DFT results

r2SCAN predicts that NbCo4Be2Si2 (P4/mmm) has an energy of formation of -0.33 eV per atom.
r2SCAN gives Ba4I3ClF4 (P4mm) a calculated band gap of 4.34 eV.
r2SCAN+U gives FeAuF4 (Pmna) a calculated band gap of 1.25 eV.
r2SCAN predicts that the cesium actinium fluoride Cs3AcF6 (R-3) has an energy of formation of -3.50 eV per atom.
r2SCAN predicts that Fe9Rh7 intermetallic (Pm-3m) has a volume of 13.2 Å³ per atom.
r2SCAN+U predicts that the silver vanadium fluoride Ag3V2F14 (P3) (remark: the magnetic order is undecided) has a net moment of 0.05 μB per atom.
r2SCAN gives YNiPb intermetallic (P-62m) a volume of 20.8 Å³ per atom.
r2SCAN+rVV10 predicts that BeH2P2O5 (I213) has an energy of formation of -1.90 eV per atom.
PBE predicts that lithium iron sulfide (P2/m) has an energy of formation of -0.92 eV per atom.
PBE predicts that elpasolite Rb2NaScF6 has a calculated least direct gap of 6.91 eV.
In the lab, TiSi2 (Fddd) shows a volume of 14.14 Å³/atom (diffraction). r2SCAN predicts that titanium disilicide (I4/mmm) has a volume of 16.1 Å³ per atom.
r2SCAN+rVV10 predicts that thallium indium disulfide-II has a density of 6.69 g/cm³, an energy above competing phases of -27 meV/atom and a cohesive energy of 3.50 eV/atom.